{"formula": "BIBO (BiB3O6)", "case": "r2SCAN-optimized structure", "observed": "band gap 4.55 eV (single crystal)", "xc": "r²SCAN with spin-orbit coupling, by independent particles and with the shift to HSE06's gap, where absorption reaches 1 per μm", "remark": "by direct transitions alone, 0.28 eV above the indirect gap", "calculated optical band gap energy [eV]": 5.15}